{"formula": "HfSiO4", "sg": "F-43m", "xc": "SCAN", "formation energy from the elements [eV per atom]": -3.33, "experimental value": "HfSiO4 (I41/amd): formation enthalpy -2050 kJ/mol, or -3.542 eV/atom (powder, 298 K, drop solution calorimetry)"}
{"formula": "trigonal InGaAl2N4", "sg": "P3m1", "case": "(11-20) biaxial strain, ε = +1%", "xc": "SevenNet-0 (machine-learned potential)", "V/N [Å3/atom]": 12.4}
{"formula": "trigonal InGa5N6", "sg": "P3m1", "case": "(0001) biaxial strain, ε = +3%", "xc": "PET-OMat-S (machine-learned potential)", "strain energy E_s [meV per atom]": 22.33, "mean biaxial stress (tension positive) [GPa]": 9.146}
{"formula": "tetragonal Cr3NaN", "sg": "P-4m2", "xc": "HSE03", "largest on-site spin moment [μ_B]": 2.930}
{"formula": "quartz (silica)", "sg": "P3221", "case": "(0001) biaxial strain, ε = -2.4%", "xc": "PBEsol+D3(BJ)", "calculated VBM–CBM gap [eV]": 5.89, "experimental value": "unstrained SiO2 (quartz, P3121): band gap 9.0 eV (approximate)"}
{"formula": "tetragonal Fe2IrAl", "sg": "P4/mmm", "case": "using the Fe2CoAl cell parameters", "xc": "revPBE", "D(E) averaged from about 0.2 eV below to about 0.2 eV above E_F [states/eV per atom]": 0.916, "mean magnitude of the group velocity on the Fermi surface [10⁵ m/s]": 2.734}
{"formula": "NaCl-type calcium telluride", "xc": "revPBE+D3(BJ)", "V/N [Å3/atom]": 30.5, "experimental value": "volume 31.93 Å³/atom (diffraction)"}
{"formula": "rhombohedral Co3NiSi4", "sg": "R3", "case": "(0001) biaxial strain, ε = -3%", "xc": "revPBE", "D(E) averaged from about 0.2 eV below to about 0.2 eV above E_F [states/eV per atom]": 0.404}
{"formula": "orthorhombic La2Mn3Ag9", "sg": "C222", "xc": "DFT-PBE", "formation energy from the elements [eV per atom]": -0.03}
{"formula": "hexagonal Ca2Y2CSb2", "sg": "P-6m2", "xc": "DFT-PBEsol", "formation energy from the elements [eV per atom]": -0.47}
{"formula": "rhombohedral ordered Sc0.5In0.5N", "sg": "R-3m", "xc": "DFT-PBEsol", "remark": "doubtful: it includes the strain energy of another functional's geometry", "formation energy from the elements [eV per atom]": -0.96}
{"formula": "orthorhombic KBiHf2O6", "sg": "Amm2", "xc": "DFT-PBEsol", "ρ_calc [g/cm3]": 8.249, "average nearest-neighbor distance [Å]": 2.136, "a-axis lattice constant [Å]": 8.260, "length of lattice vector b [Å]": 5.772, "lattice parameter c [Å]": 5.920, "⟨d_NN⟩ (Bi site, 11-fold coordination) [Å]": 2.798}
{"formula": "MnCl2", "case": "sheet", "xc": "DFT (r2SCAN)", "VBM depth below vacuum [eV]": 6.80}
{"formula": "orthorhombic ordered Ta1.5Nb0.5O5", "sg": "Pmm2", "case": "under biaxial strain of +2% in the (100) plane, other dimensions fixed", "xc": "PET-OMAD-S (machine-learned potential)", "strain energy E_s [meV per atom]": 14.56, "mean biaxial stress (tension positive) [GPa]": 8.662}
{"formula": "orthorhombic Sr3FeSn2Sb", "sg": "Cmce", "xc": "DFT-PBE", "a-axis lattice constant [Å]": 20.20, "length of lattice vector b [Å]": 6.934, "lattice parameter c [Å]": 13.50}
{"formula": "B2 LaMg", "sg": "Pm-3m", "case": "+1% biaxial strain in the (110) plane, other dimensions held", "xc": "PET-OMAD-S (machine-learned potential)", "strain energy E_s [meV per atom]": 1.434, "mean biaxial stress (tension positive) [GPa]": 0.764}
{"formula": "TiSi", "sg": "R-3m", "xc": "PET-MAD-S 1.6 (machine-learned potential)", "remark": "doubtful: it relaxed to a cell whose proportions differ from the given one's by over 8%", "V/N [Å3/atom]": 15.2}
{"formula": "cubic Ba2CoMoO6", "sg": "Fm-3m", "case": "P = 10 GPa", "xc": "HSE03", "calculated VBM–CBM gap [eV]": 0.00}
{"formula": "hexagonal zinc selenide (ZnSe)", "sg": "P63/mmc", "xc": "r2SCAN+D3(BJ)", "V/N [Å3/atom]": 18.6, "experimental value": "ZnSe (F-43m): volume 22.76 Å³/atom (diffraction)"}
{"formula": "PtNi2IrGe2Si2", "sg": "Pm", "xc": "rSCAN", "D(E) averaged from about 0.2 eV below to about 0.2 eV above E_F [states/eV per atom]": 0.240}
{"formula": "rhombohedral Li2NiCo3O8", "sg": "R3m", "case": "P = 6 GPa", "xc": "DFT-PBEsol", "D(E) averaged from about 0.4 eV below to about 0.4 eV above E_F [states/eV per atom]": 0.613, "spin polarisation in the vicinity of the Fermi level [%]": 16.01, "largest on-site spin moment [μ_B]": 1.440}
{"formula": "monoclinic magnesium metasilicate (MgSiO3)", "sg": "C2/m", "case": "(001) biaxial strain, ε = +1%", "xc": "rigid-ion Morse (force field)", "strain energy E_s [meV per atom]": 1.935, "mean biaxial stress (tension positive) [GPa]": 3.137}
{"formula": "MgAg2", "sg": "Fd-3m", "xc": "PET-MAD-S 1.6 (machine-learned potential)", "V/N [Å3/atom]": 19.4}
{"formula": "ZrTe2O8", "case": "nanosheet", "xc": "DFT-PBEsol", "average nearest-neighbor distance [Å]": 1.840, "height difference Δz between the highest and lowest atoms [Å]": 7.492, "a-axis lattice constant [Å]": 5.804, "⟨d_NN⟩ (Te site, 4-fold coordination) [Å]": 1.828}